## CdSnZn2O4 (space group Imm2), at 5 GPa
PBE+D3(BJ) results
cell volume per atom: 13.8 A^3/atom

## Ti3CN2 (space group Fmmm)
GGA-PBEsol results
cell volume per atom: 9.5 A^3/atom

## AlB2-type tungsten diboride
GGA-PBE results
cell volume per atom: 8.9 A^3/atom
measured: volume 8.03 Å³/atom (diffraction)

## HgPbTe2 (space group R-3m), under an applied pressure of 1 GPa
GGA-PBEsol results
cell volume per atom: 29.5 A^3/atom